Calculated properties

Formula  Space group  System  Method  Remark  Mean atomic volume [Å^3/atom]  experimental value
Zn₄S₃Se  No. 115  at 4 GPa  r²SCAN  -  19.4  -
LiScSn₂O₆  No. 146  -  ωB97X  -  11.6  -
InGaAl₃Sb₅  No. 160  -  DFT-LDA  -  29.3  -
SiGe9  I-4m2  -0.8% uniaxial strain along [110]  GGA-PBEsol  -  22.4  -
Cu₃Au₂Sn  No. 12  -1% biaxial strain in the (010) plane  GGA-PBEsol  -  15.2  -
TiPtPdZn  No. 119  -  r²SCAN  -  14.6  -
Sc₉Hf₂Zr  No. 71  -2.25% uniaxial strain along [010]  HSEsol  -  23.4  -
Gd₃Ag₂Al  No. 123  -  r²SCAN  -  24.3  -
Mg₃CuO₄  No. 221  -  DFT-LDA  -  8.9  -
Rb₂BiSbO₄  No. 5  -  r2SCAN+D3(BJ)  -  20.4  -
sphalerite ZnSe  -  -1.5% uniaxial strain along [001]  r2SCAN+D3(BJ)-ATM  -  22.4  unstrained ZnSe (F-43m): volume 22.55 Å³/atom (diffraction)
GaSb₆P₂As₅  No. 160  -  GGA-PBEsol  -  26.7  -
anticotunnite Li₂S  -  -1.5% biaxial strain in the (100) plane  PET-OMat-S (machine-learned potential)  -  14.1  unstrained Li2S (Fm-3m): volume 15.62 Å³/atom (diffraction)
Pt₅Zn  No. 12  -  GGA-PBEsol  -  14.7  -
NaRuF₆  No. 148  -  GGA-PBEsol  doubtful: two programs disagree under PBEsol  16.7  -
InGa₃As₃Sb  No. 6  -  HSE  -  25.8  -